Computed values

## ScAgZnAl in F-43m, +3% (001) biaxial strain
DFT (LDA) results
V/N: 16.3 Å3/atom

## Ba₄Hf₃O₁₀ in I4/mmm
DFT (r2SCAN) results
V/N: 15.5 Å3/atom

## Cd₃Zn₃SeTe₅ in P3m1, +3% uniaxial strain parallel to [0001]
DFT (r2SCAN) results
V/N: 31.3 Å3/atom

## 2-MnP₄ in P-1, -1% (010) biaxial strain
hybrid DFT (HSE06) results
V/N: 14.0 Å3/atom
observed: unstrained MnP4 (P-1): volume = 14.61 Å³/atom (diffraction)

## NiAl in P2₁3
DFT (LDA) results
V/N: 11.6 Å3/atom
observed: NiAl (Pm-3m): volume = 11.96 Å³/atom (diffraction)

## GaTaO4 in Cmmm, +1% uniaxial strain along [010]
vdW-DF2 results
V/N: 11.9 Å3/atom

## Cd4S2SeTe in I-42m
SevenNet-l3i5 (machine-learned potential) results
V/N: 29.4 Å3/atom

## La4S2TeSeH4 in C2/m, +0.8% biaxial strain in the (001) plane
PET-MAD-S 1.6 (machine-learned potential) results
V/N: 20.1 Å3/atom